{"compound": "BaSi2", "space_group": "P6/mmm", "system": "at 2 GPa", "experiment": "BaSi2 (P6/mmm) at ambient pressure: volume = 26.87 Å³/atom (diffraction)", "method": "SevenNet-0 (machine-learned potential)", "cell volume per atom [Å^3/atom]": 24.6}
{"compound": "N-phase NbNaO3", "system": "(0001) in-plane biaxial strain of +0.8%", "experiment": "unstrained NbNaO3 (R3c): volume = 11.93 Å³/atom (84 K, diffraction)", "method": "DFT (PBEsol)", "cell volume per atom [Å^3/atom]": 12.0}
{"compound": "K2PO3F", "space_group": "Pnma", "system": "+2.4% uniaxial deformation along [100]", "experiment": "unstrained K2PO3F (Pnma): volume = 16.29 Å³/atom (diffraction)", "method": "PET-OMat-S (machine-learned potential)", "cell volume per atom [Å^3/atom]": 17.5}
{"compound": "Al2MgO4 spinel", "space_group": "Fd-3m", "experiment": "volume = 9.45 Å³/atom (diffraction)", "method": "PBEsol+D3", "cell volume per atom [Å^3/atom]": 9.5}
{"compound": "Y2O3", "space_group": "R-3c", "experiment": "Y2O3 (Ia-3): volume = 14.91 Å³/atom (diffraction)", "method": "DFT (PBEsol)", "cell volume per atom [Å^3/atom]": 14.3}
{"compound": "GaLaAs2", "space_group": "P3m1", "system": "pressure: 4 GPa", "method": "DFT (PBE)", "cell volume per atom [Å^3/atom]": 29.0}
{"compound": "Co2ScKO6", "space_group": "P4/mmm", "method": "DFT (PBEsol)", "cell volume per atom [Å^3/atom]": 10.1}
{"compound": "Ti3N2P2", "space_group": "P21/m", "method": "DFT (PBEsol)", "cell volume per atom [Å^3/atom]": 14.9}
{"compound": "ordered PdNiSi0.5Ge1.5", "space_group": "Pm", "method": "PW91", "cell volume per atom [Å^3/atom]": 15.0}
{"compound": "Sr2NCl", "space_group": "R-3m", "system": "(0001) in-plane biaxial strain of -1.5%", "experiment": "unstrained Sr2NCl (R-3m): volume = 22.81 Å³/atom (diffraction)", "method": "PET-MAD-S 1.6 (machine-learned potential)", "cell volume per atom [Å^3/atom]": 22.7}
{"compound": "SrO", "space_group": "P63/mmc", "system": "started as wurtzite", "experiment": "SrO (Fm-3m): volume = 17.19 Å³/atom (298 K, diffraction)", "method": "TPSS", "cell volume per atom [Å^3/atom]": 20.6}
{"compound": "HfBaN2", "space_group": "R3m", "system": "(0001) in-plane biaxial strain of -1.2%", "method": "DFT-LDA", "cell volume per atom [Å^3/atom]": 18.4}
{"compound": "ordered AlP0.25As0.75", "space_group": "Pmm2", "method": "DFT (PBE)", "cell volume per atom [Å^3/atom]": 22.9}
{"compound": "ordered W0.5Mo0.5STe", "space_group": "P-6m2", "system": "-1.5% uniaxial deformation along [1-100]", "method": "rVV10", "cell volume per atom [Å^3/atom]": 22.1}
{"compound": "Rh3W", "space_group": "P63/mmc", "system": "(0001) in-plane biaxial strain of +1%", "experiment": "unstrained Rh3W (P63/mmc): volume = 14.00 Å³/atom (diffraction)", "method": "DFT (PBE)", "cell volume per atom [Å^3/atom]": 14.5}
{"compound": "α-Li3N", "system": "+0.5% uniaxial deformation along [0001]", "experiment": "unstrained Li3N (P6/mmm): volume = 11.36 Å³/atom (diffraction)", "method": "r2SCAN meta-GGA", "cell volume per atom [Å^3/atom]": 11.2}
{"compound": "NiPt2Pd3Ge3", "space_group": "Pm", "method": "DFT (PBEsol)", "cell volume per atom [Å^3/atom]": 14.4}
{"compound": "fluorite-type SnO2", "space_group": "Fm-3m", "experiment": "SnO2 (P42/mnm): volume = 11.97 Å³/atom (diffraction)", "method": "BLYP", "cell volume per atom [Å^3/atom]": 12.1}
{"compound": "Al6WTi", "space_group": "C2/m", "system": "+1.5% uniaxial deformation along [010]", "method": "r2SCAN meta-GGA", "cell volume per atom [Å^3/atom]": 15.2}
{"compound": "Ga2NAs", "space_group": "P3m1", "method": "DFT (PBEsol)", "cell volume per atom [Å^3/atom]": 16.6}
{"compound": "W3MoS8", "space_group": "Imm2", "system": "-1.5% uniaxial strain along [100]", "method": "PET-MAD-S 1.6+D3(BJ) (machine-learned potential)", "cell volume per atom [Å^3/atom]": 17.7}
{"compound": "Ag2AuSn", "space_group": "P3m1", "method": "MACE-MPA-0 (machine-learned potential)", "cell volume per atom [Å^3/atom]": 20.3}
{"compound": "η2-CuAl", "space_group": "C2/m", "experiment": "volume = 14.03 Å³/atom (diffraction)", "method": "DFT (PBE)", "cell volume per atom [Å^3/atom]": 14.1}
{"compound": "Al6P5As", "space_group": "P3m1", "system": "(0001) in-plane biaxial strain of -1%", "method": "GFN1-xTB (tight binding)", "cell volume per atom [Å^3/atom]": 21.1}
{"compound": "GaZn", "space_group": "P4/mmm", "method": "r2SCAN meta-GGA", "cell volume per atom [Å^3/atom]": 16.5}
{"compound": "HfTi4N5", "space_group": "R-3m", "system": "+1.5% uniaxial strain along [11-20]", "method": "DFT (PBE)", "cell volume per atom [Å^3/atom]": 10.1}
{"compound": "BiLiRb2Cl6", "space_group": "P4/mmm", "method": "PBEsol+D3(BJ)", "cell volume per atom [Å^3/atom]": 29.1}
{"compound": "Li6SbFe5O12", "space_group": "C2", "method": "PBE+U", "cell volume per atom [Å^3/atom]": 10.6}
{"compound": "Pt2Mo-type Ni2V", "space_group": "Immm", "system": "pressure: 1.5 GPa", "experiment": "Ni2V (Immm) at ambient pressure: volume = 11.57 Å³/atom (diffraction)", "method": "PET-OMAD-S (machine-learned potential)", "cell volume per atom [Å^3/atom]": 10.9}
{"compound": "ordered GaTe0.5S0.5", "space_group": "Fmmm", "system": "pressure: 3 GPa", "method": "r2SCAN meta-GGA", "cell volume per atom [Å^3/atom]": 23.3}
{"compound": "PtCo", "space_group": "Pm-3m", "experiment": "PtCo (P4/mmm): volume = 13.34 Å³/atom (diffraction)", "method": "LAK", "cell volume per atom [Å^3/atom]": 14.5}
{"compound": "RuW", "space_group": "P4/mmm", "method": "PW91", "cell volume per atom [Å^3/atom]": 15.0}